DFT results

| compound | symmetry | case | theory | remark | result | experiment |
|---|---|---|---|---|---|---|
| SrLaPSe | R3m, #160 | +1.6% equibiaxial strain in (0001) | vdW-DF2 | - | calculated minimum direct band gap 1.498 eV | - |
| Mg2ScZn | P4mm | - | r²SCAN+SOC | - | volume 20 Å³/atom | - |
| BaCuInSn | R3m, #160 | - | r²SCAN | - | volume 29 Å³/atom | - |
| GaNbO4 | I-4 | on the lattice of GaVO4 | r²SCAN | - | calculated minimum direct band gap 5.336 eV | - |
| trimanganese silicide (Mn₃Si) | Pm3̄n, #223 | - | PET-OMat-S (machine-learned potential) | - | enthalpy of formation -0.3 eV atom⁻¹ | Mn3Si (Fm-3m): formation enthalpy -103 kJ/mol (298 K) |
| ScZrGe2As2 | P4mm | - | r²SCAN-L | - | volume 19 Å³/atom | - |
| GeAs2Te4 | R-3m | -3.6% uniaxial strain along [1-100] | rVV10 | without LO-TO splitting | highest phonon wavenumber at q = 0 (without LO–TO splitting) 184 1/cm | - |
| zircon-type scandium vanadate | - | at 8 GPa | MACE-MPA-0 (machine-learned potential) | without LO-TO splitting | highest phonon wavenumber at q = 0 (without LO–TO splitting) 942 1/cm | ScVO4 (I41/amd) at ambient pressure: highest zone-centre phonon 914.2 cm⁻¹ (powder, Raman) |
| MgSc₂ZrN₄ | I4̄2m, #121 | - | PBEsol | - | frequency of the lowest Γ-point optical mode (negative values denote imaginary frequencies) 217.3 1/cm; average high-frequency dielectric constant 6.571; zero-frequency electronic refractive index (directional average) 2.563; Δn (ne − no) 0.055 | - |
| NbPt₃S₈ | P3̄m1, #164 | - | LDA | doubtful: it relaxed to a cell whose proportions differ from the given one's by over 8% | density of states within about 0.4 eV of the Fermi energy 0.358 states/eV per atom; G_VRH 30.58 GPa; Young's modulus E in the Hill approximation 78.17 GPa; elastic stiffness coefficient c11 164.6 GPa; elastic stiffness coefficient c12 75.74 GPa; elastic stiffness coefficient c13 38.11 GPa | - |
| monoclinic barium bismuthate | C2/m, #12 | -1% equibiaxial strain in (001) | HSE06 | - | calculated minimum direct band gap 1.782 eV | - |
| PtAg3 | Pm-3m | - | OFR2 | - | density of states within about 0.2 eV of the Fermi energy 0.322 states/eV per atom; Fermi velocity averaged over the Fermi surface 8.906 10⁵ m/s | - |
| stannite copper zinc silicon sulfide | I4̄2m, #121 | - | PBEsol | - | volume 18 Å³/atom | Cu2ZnSiS4 (Pmn21): volume 18.26 Å³/atom (296 K, diffraction) |
| NaIrTe₂ | P6₃/mmc, #194 | - | r²SCAN | doubtful | ε(0) 19 | - |
| RbK₂WS₄ | I4̄2m, #121 | - | HSE06 | doubtful: the cell and its end members may not have kept one structure | ΔE_mix vs. I4̄3m K₃WS₄ and I4̄3m Rb₃WS₄ 0.645 meV/atom | - |
| Zn4SeTe3 | Amm2 | - | PBEsol | - | transverse sound velocity vt of the polycrystalline aggregate 2.098 km/s; Debye temperature (elastic) 233.9 K | - |
| ordered ZrS₁.₂₅Se₀.₇₅ | Pm, #6 | - | LDA | - | calculated minimum direct band gap 0.553 eV | - |
| WZrSi₂ | P2₁/m, #11 | - | HSE12s | - | density of states within about 0.2 eV of the Fermi energy 0.226 states/eV per atom | - |
| HfTiPd2W2 | Imm2 | - | PET-OMat-S (machine-learned potential) | - | enthalpy of formation -0.1 eV atom⁻¹ | - |
| In₃Al₃NP₅ | P3m1, #156 | at 3 GPa | r²SCAN | - | calculated band gap 0.0 eV | - |
| MgAu₃In₂ | P3̄m1, #164 | - | rMS-RPBEl | - | density of states within about 0.2 eV of the Fermi energy 0.298 states/eV per atom | - |
| Ba₂SrS₃ | P3̄m1, #164 | - | r²SCAN | - | volume 31 Å³/atom | - |
| KAg₂CuO₂ | I4/mmm, #139 | - | PBEsol | - | volume 16 Å³/atom | - |
| LaYRu₂Si₂ | P4mm, #99 | - | r²SCAN | - | ρ0λ along c 16.17 10⁻¹⁶ Ω m² | - |